{"formula": "anti-Th3P4-type Gd4Sb3", "xc": "r2SCAN+rVV10", "enthalpy of formation [eV per atom]": -1.25, "experiment": "formation enthalpy = -811.8 kJ/mol, or -1.202 eV/atom (powder, 300 K, calorimetry)"}
{"formula": "Ni2PtGa", "sg": "Cmcm", "xc": "DFT-r2SCAN", "remark": "the magnetic order is undecided", "largest site-resolved magnetic moment [Bohr magnetons]": 0.53, "magnetisation μ0M [T]": 0.00, "spin polarization ratio at the Fermi energy (absolute value) [%]": 0.00, "lowest energy among non-FM spin configurations, referenced to FM [meV per magnetic atom]": -2}
{"formula": "Li4MoO5", "sg": "C2/c", "xc": "r2SCAN+U", "enthalpy of formation [eV per atom]": -2.26}
{"formula": "KSc27As24Te6", "sg": "P31m", "xc": "r2SCAN+rVV10", "average volume per atom [A^3/atom]": 22.9}
{"formula": "ScHf8N11", "sg": "Cm", "xc": "DFT-r2SCAN", "magnetization M [μ_B/atom]": 0.00}
{"formula": "Zn3Al2GeSe8", "sg": "P-4", "xc": "DFT-HSE06", "computed lowest direct bandgap [eV]": 2.19, "computed Eg^SOC [eV]": 2.01}
{"formula": "CsLiMg3(BF4)8", "sg": "P-3", "xc": "DFT-r2SCAN", "bulk modulus B0 [GPa]": 5}
{"formula": "Be7C2N2", "sg": "Pmma", "xc": "DFT-r2SCAN", "magnetization M [μ_B/atom]": 0.00}
{"formula": "ZnTa4S8 (0001)", "sg": "P63/mmc", "xc": "the study of adsorption in HSE06+D4 (starting from r2SCAN's structures)", "energy of adsorption of hydrogen from D4-corrected HSE06 [eV]": -0.66}
{"formula": "MgAu2Cl4", "sg": "P2/m", "xc": "r2SCANh", "average volume per atom [A^3/atom]": 28.3}
{"formula": "Lu6WO12", "sg": "R-3", "xc": "DFT-HSE06", "computed energy band gap [eV]": 4.50}
{"formula": "CdI2-type GeS2", "xc": "r2SCAN+rVV10", "G [GPa]": 27, "modulus of elasticity [GPa]": 67, "experiment": "GeS2 (amorphous): shear modulus = 6.06 GPa (glass, listed for glass transition range), Young's modulus = 20 GPa"}
{"formula": "InAl2P3", "sg": "Cc", "xc": "DFT-r2SCAN", "donor level depth EC − ED (hydrogenic model) [meV]": 49.6, "aB* of a hydrogen-like donor [Å]": 13.6, "total (electronic + ionic) dielectric constant ε0 for screening of a point charge": 10.5}
{"formula": "BiScS3", "sg": "R-3", "xc": "HSE06+D3", "magnetization M [μ_B/atom]": 0.00}
{"formula": "W18MoS35", "sg": "P3m1", "xc": "r2SCAN+rVV10", "remark": "the magnetic order is undecided", "magnetization M [μ_B/atom]": 0.04}
{"formula": "InN (10-10)", "xc": "DFT-r2SCAN", "surface formation energy [J m⁻²]": 1.45}
{"formula": "Na15LiRh8F48", "sg": "P3", "xc": "DFT-r2SCAN", "remark": "the magnetic order is undecided", "largest site-resolved magnetic moment [Bohr magnetons]": 0.58, "magnetisation μ0M [T]": 0.00, "lowest energy among non-FM spin configurations, referenced to FM [meV per magnetic atom]": -1}
{"formula": "Rb2CoTe3O12", "sg": "P-1", "xc": "r2SCAN+U", "bulk modulus B0 [GPa]": 58}
{"formula": "GaZrSe3", "sg": "P-3m1", "xc": "r2SCAN+rVV10", "G [GPa]": 23, "modulus of elasticity [GPa]": 56}
{"formula": "Ni3GaSi5", "sg": "P3m1", "xc": "DFT-r2SCAN", "enthalpy of formation [eV per atom]": -0.37}
{"formula": "α-LiAlO2", "xc": "DD-RSH-CAM", "computed energy band gap [eV]": 10.59}
{"formula": "ZrSn2O6", "sg": "P-31m", "case": "(2-1-12) surface", "xc": "DFT-r2SCAN", "surface formation energy [J m⁻²]": 1.36}
{"formula": "Cu3Mg2SbO6", "sg": "C2/m", "xc": "r2SCAN+rVV10", "average volume per atom [A^3/atom]": 11.7}
{"formula": "Ba4Ni4MoO3(PO4)(P2O7)3", "sg": "P1", "xc": "r2SCAN+U", "average volume per atom [A^3/atom]": 13.1}